Simulation summary

compound & space group & system & functional & remark & result & experiment \\
\hline
WRu3CoSi5 & P4mm & (110) surface, 8.2 Å film & HSE & doubtful: it includes the strain energy of another functional's geometry & E_surf 1.53 J/m^2 & - \\
CoTeI & Pmmn & - & GAM & doubtful: it includes the strain energy of another functional's geometry & ΔEf 0.11 eV per atom & - \\
Ta2NbMo5 & I4/mmm & niobium-site hafnium, 1 out of 4 & GGA-PBEsol & - & N(E) within ~0.4 eV of EF 0.600 states/eV per atom & - \\
Na2PtI6 & R-3 & 2D sheet, number of layers: 1 & optB86b-vdW & - & ionization energy 6.43 eV & - \\
Heusler ScPd2Pb & - & neutral antisite scandium on the palladium sublattice, 32-atom simulation cell & GGA-PBEsol & - & N(E) within ~0.4 eV of EF 0.510 states/eV per atom & - \\
Zr2Co3Al & P63/mmc & - & r²SCAN & - & lattice parameter a 5.075 Å; c lattice constant 7.617 Å; theoretical density 7.551 g/cc; mean nearest-neighbor separation 2.539 Å; minimum interatomic distance 2.431 Å & - \\
Ba2CoB2O6 & C2/m & - & HSE & not the ground state & lattice parameter a 9.475 Å; lattice parameter b 5.250 Å; c lattice constant 6.329 Å; theoretical density 5.372 g/cc; mean nearest-neighbor separation 1.689 Å; β (conventional cell) 117.6 ° & a = 11.978, b = 5.326, c = 10.322 Å (single crystal, 296 K, single-crystal X-ray diffraction, on the paper's own axes) \\
NiAg4Al5 & Pm & neutral Al vacancy (site 4 of 5), 40-atom cell, from the pure elements & GGA-PBEsol & - & ΔEf 0.70 eV & - \\